Sr2SeF2 (No. 164) was studied in DFT-HSE06, where its cell volume per atom equals 22.1 Å³ per atom. Ta2WPt (P4/nmm) was studied in DFT-r2SCAN, where its cell volume per atom equals 16.8 Å³ per atom. Within DFT-r2SCAN, SnSiO3 (No. 148) is found to have a cell volume per atom of 14.2 Å³ per atom. ScAs (P63/mmc) was studied in DFT-PBEsol, where its cell volume per atom equals 20.1 Å³ per atom. As measured, ScAs (Fm-3m) has a volume of 20.39 Å³/atom (diffraction). GaAl2GeSiAs3 (No. 160) was studied in DFT-r2SCAN, where its cell volume per atom equals 22.5 Å³ per atom. HgIn2GeN4 (I-42m) was studied in DFT-r2SCAN, where its cell volume per atom equals 14.5 Å³ per atom. Within DFT-r2SCAN, Sr3Mn2TiO9 (No. 164) is found to have a cell volume per atom of 11.2 Å³ per atom. Within DFT-r2SCAN, SmAl4C3N (No. 8) is found to have a cell volume per atom of 12.2 Å³ per atom.